DFT results

formula  symmetry  case  theory  remark  result  lab value
PtSeTe  P3m1  neutral Se_Pt, vs. pure elements, 27 atoms/cell  rev-vdW-DF2  -  formation energy E_f 1.38 eV  -
Pt₅HgP  P4/mmm  Ir_Pt (12-fold site), substituted fraction x = 1/20  DFT-PBEsol  -  substitution energy E_sub 1.17 eV  -
HfOTe  P3m1  -  DFT-r2SCAN  -  DOS near EF (about ±0.2 eV) 0.193 states/eV per atom; average band velocity magnitude at EF 3.491 10⁵ m/s  -
SnSSe  P6₃mc  biaxially strained by +1.6% in the ordered crystal's own (0001) plane  DFT-HSE06  -  calculated largest gap near EF 1.185 eV; calculated highest occupied to lowest unoccupied eigenvalue gap 1.185 eV  SnSSe (alloy, P-3m1): band gap = 1.59 eV (nanostructure, diffuse reflectance)
Ga₄Te₂SeS  Cm  -  HSE06@PBE  -  calculated smallest valence-to-conduction band gap at the same k-point 1.050 eV  -
fcc Pt  -  -  DFT-PBE  -  Drude plasma energy ħω_p averaged over directions 8.482 eV; orientationally averaged ρλ figure of merit 3.596 10⁻¹⁶ Ω m²  plasma energy = 5.15 eV (fcc, optical)
1T-Nb2CS2  P-3m1  sheet, 3 layers  DFT-r2SCAN  -  DOS near EF (about ±0.2 eV) 0.278 states/eV per atom  -
(100)-oriented ZrTiGe₂Si₂ surface  C2  8.7 Å thick film  DFT-PBE  doubtful: it includes the strain energy of another functional's geometry  E_surf 1.42 J m⁻²  -
(100)-oriented NiAgCu₂ surface  I4̄m2  7.4 Å thick film  DFT-PBEsol  -  E_surf 1.70 J m⁻²  -
(112̄0)-oriented ordered Hf₀.₅Zr₀.₅N surface  P6̄m2  9.4 Å thick film  DFT-r2SCAN  -  E_surf 2.62 J m⁻²  -
Ti3MoN2  Imm2  (100) surface, 4.2 Å film  DFT-PBE  -  average nearest-neighbor distance 2.042 angstrom; height difference between the highest and lowest nuclei in the film 2.682 angstrom; minimum distance between any two atoms 2.012 angstrom  -
ordered Sc₀.₂₅Al₀.₇₅N  Pm3̄m  -  DFT (LDA)  -  cell volume per atom 8.9 Å^3/atom  -
Mo₄SSeTe₆  -  neutral v_Mo (next to 2 Mo, 1 S and 5 Te) in a sheet, calculated in a cell of 24 atoms  DFT-PBEsol  -  work function 4.82 eV  -
B₆As  R3̄m  Se_As, substituted fraction x = 1/4  DFT-r2SCAN  -  largest local spin magnetic moment μ_spin 0.271 Bohr magnetons  -
Ta2WMo2  C2/m  -  DFT-PBE  -  cell volume per atom 16.7 Å^3/atom  -
LaScNb₂O₈  I4̄  -  MACE-MPA-0 (machine-learned potential)  -  highest zone-center phonon frequency of the computed cell 765.2 cm⁻¹; mixing energy relative to LaNbO₄ and ScNbO₄ in the I41/a structure 51.14 meV/atom  -